DFT results

formula & symmetry & case & method & remark & result & experiment \\
\hline
half-Heusler ZrCoBi & - & -1.5% strain along [001], no Poisson relaxation & DFT (PBE) & - & lowest optical phonon at the zone centre (negative if imaginary) 172.1 cm⁻¹ & - \\
1T-PtTe₂ & - & - & LDA+SOC & - & density of states within about 0.2 eV of the Fermi level 0.455 states/eV per atom; mean Fermi velocity 5.619 10⁵ m/s & - \\
MoCrSi₂ & P2₁, no. 4 & - & r2SCAN meta-GGA & - & density of states within about 0.2 eV of the Fermi level 0.512 states/eV per atom; spin polarisation near the Fermi level 24.66 % & - \\
SnSi₂CGe₂ & P3m1, no. 156 & (0001) in-plane biaxial strain of -1% & r²SCAN+SOC & - & energy relative to the unstrained cell 2.837 meV/atom; mean in-plane stress, positive in tension -2.377 GPa & - \\
cubic perovskite BaZrO₃ & - & - & DFT (PBE) & - & lowest optical phonon at the zone centre (negative if imaginary) 93.98 cm⁻¹ & - \\
ZrCuPb₂ & P4/nmm, no. 129 & in the ZrCuSn₂ lattice & DFT (PBE) & - & calculated band gap 0.00 eV & - \\
Co₃NiGe₄ & R3, no. 146 & (0001) in-plane biaxial strain of +1.6% & DFT-LDA & - & volume 11.9 Å³ per atom & - \\
3R-CuAlO₂ & - & - & PET-OMAD-S+D3(BJ) (machine-learned potential) & - & volume 9.7 Å³ per atom & volume 10.04 Å³/atom (diffraction) \\
BaHfSi3O9 & P-6c2 & +0.8% biaxial strain in the (0001) plane & DFT (PBEsol) & - & calculated smallest direct gap 4.865 eV & - \\
Zr₃Si₃N₈ & R3, no. 146 & - & PET-MAD-S 1.6 (machine-learned potential) & - & formation energy -1.32 eV per atom & - \\
NdLaCrGa₆ & F-43m, no. 216 & - & DFT (PBE) & - & volume 20.2 Å³ per atom & - \\
L11 PtCo & R-3m, no. 166 & - & vdW-DF-cx & not the ground state & formation energy 0.05 eV per atom & PtCo (P4/mmm): formation enthalpy -25 kJ/mol (thermochemical compilation) \\